DFT results

According to HSE, a neutral O vacancy (next to 1 Nb) in Sr2NbO4 in I4/mmm (35-atom cell, from the pure elements) (remark: doubtful: it includes the strain energy of another functional's geometry) has a formation energy of 5.64 eV.
At the optB88-vdW level, an Au_Ag center (next to 2 Ag, 4 Cu, 2 In and 3 Sn) in monoclinic Ag3Cu2InSn2 in Pm (1-in-12 replacement) (remark: doubtful: it includes the strain energy of another functional's geometry) shows a substitution energy E_sub of -0.21 eV.
According to GGA-PBEsol, a Ni_Fe center (14-fold site) in hexagonal ZrFe3Ge2 in P63/mmc (1-in-18 replacement) has a density of states N(E) averaged over approximately E_F ± 0.4 eV of 0.668 states/eV per atom, a spin polarization near the Fermi level of -11.28 %, a total magnetization of the cell of 22.31 μB and a highest spin moment of any atom of 2.564 μB.
At the r²SCAN level, a Cl_S center (next to 4 Cd) in monoclinic MgCd4S2Se3 in Cm (1-in-6 replacement) shows an a-axis lattice constant of 7.384 Å, a lattice constant b of 4.266 Å, a lattice constant c of 17.59 Å, a ⟨d_NN⟩ (dopant site, 4-fold coordination) of 2.789 Å and a change in cell volume per atom of 2.064 %.
According to r2SCAN+D3(BJ), a nanosheet of monoclinic TaSnS4 in C2/m (number of layers: 1) (remark: doubtful) has an electron work function of 5.61 eV.
According to PBE0-1/3, a Sb_C center in 3R beta-CuCNS (1-in-8 replacement) (remark: doubtful) has a calculated largest energy gap near the Fermi level of 2.709 eV. In the lab, undoped CuCNS (beta, hexagonal (rhombohedral), R3m) shows a band gap of 3.6 eV (powder, UV-visible absorption).
According to r²SCAN, the orthorhombic MnSbS2Cl(010) surface in Pnma (5.7-Å-thick slab) (remark: not the ground state) has a valence band maximum below the vacuum level of 5.08 eV.
According to GGA-PBEsol, the tetragonal Co2ZnAl3(101) surface in P4/mmm (10.9-Å-thick slab) has a magnetization M of 0.08 μB/atom.
According to HSE, hexagonal TlBr in P63/mmc has an enthalpy of formation of -0.95 eV/atom. Experimentally, TlBr (Pm-3m) has a formation enthalpy of -41.4 kcal/mol (single crystal, 298 K).
According to GGA-PBEsol, the (100) surface of MgSnN2 in Pna21 (14.8 Å film) has a surface energy γ of 1.68 J m-2.
According to r2SCAN+D3(BJ), orthorhombic Bi4Te3S3 in Pmn21 has an atomic volume of 31.4 A^3/atom.
According to r²SCAN, the cubic MgPdAuZn(110) surface in F-43m (11.1-Å-thick slab) (remark: doubtful) has a density of states N(E) averaged over approximately E_F ± 0.2 eV of 0.341 states/eV per atom.
According to r2SCAN+rVV10+SOC, tetragonal Ba2Rh3IrSn4 in P-4m2 has a density of states N(E) averaged over approximately E_F ± 0.4 eV of 0.590 states/eV per atom.
According to r2SCAN+SOC, a neutral Mg interstitial in Mg7Ga4 in P-6m2 (33-atom cell) has a density of states N(E) averaged over approximately E_F ± 0.4 eV of 0.296 states/eV per atom.
According to r2SCAN+D4, a neutral V_Rb center in rhombohedral RbCaCl3 in R3c (30-atom simulation cell, with respect to the elemental phases) has a formation energy of 6.08 eV.
According to HSE, the (110) surface of CaSc4Ni5 in P4/mmm (9.0 Å film) has a density of states N(E) averaged over approximately E_F ± 0.2 eV of 0.494 states/eV per atom.
According to GAM, a neutral Au_As center in tetragonal SrAu4As2 in P42/mnm (28 atoms/cell) has a density of states N(E) averaged over approximately E_F ± 0.4 eV of 0.276 states/eV per atom.
At the GGA-PBEsol level, the (110) surface of Cr3Pd7 in C2/m (14.9 Å film) (remark: not the ground state) shows a density of states N(E) averaged over approximately E_F ± 0.2 eV of 1.193 states/eV per atom, a spin polarization near the Fermi level of 66.80 % and a highest spin moment of any atom of 3.338 μB.
At the GGA-PBEsol level, the monoclinic AuNi3Sn3(010) surface in Cm (10.0-Å-thick slab) shows a density of states N(E) averaged over approximately E_F ± 0.2 eV of 0.629 states/eV per atom.
According to r²SCAN, an Al_In center (site 1 of 2) in tetragonal YZnIn6 in P4/mmm (1-in-24 replacement) has a density of states N(E) averaged over approximately E_F ± 0.4 eV of 0.453 states/eV per atom.
According to LAK, the orthorhombic Hg3SSe2(100) surface in Cmc21 (19.2-Å-thick slab) has an electron affinity χ of 5.09 eV.
At the r²SCAN level, Na2SrPbCl6 in R3 shows an a-axis lattice constant of 7.203 Å and a lattice constant c of 19.08 Å.
At the GGA-PBEsol level, a Pb_Pt center (site 2 of 2) in rhombohedral Pt2Cu4Al9 in R3 (1-in-4 replacement) shows a substitution energy E_sub of 5.48 eV.
At the r²SCAN level, orthorhombic Be2Cu4Sn2PS7 in Ima2 (middle one of the dopant pairs) (remark: doubtful) shows a binding energy E_b of the defect pair (negative for attraction) of -0.163 eV.